DFT results

crystal  symmetry  system  theory  remark  theoretical band gap [eV]  observed
BN  P-6m2  2D slab, 5 ML  HSE06@PBE  -  5.70  BN (P-6m2): optical gap = 5.83 eV (film, 1 layer, UV-vis absorption)
R8 Si  R-3  -  HSE06 hybrid DFT  doubtful: the gap is so narrow that the bands may be crossed or inverted  0.13  Si (phase not stated): band gap = 1.1 eV (indirect, bulk)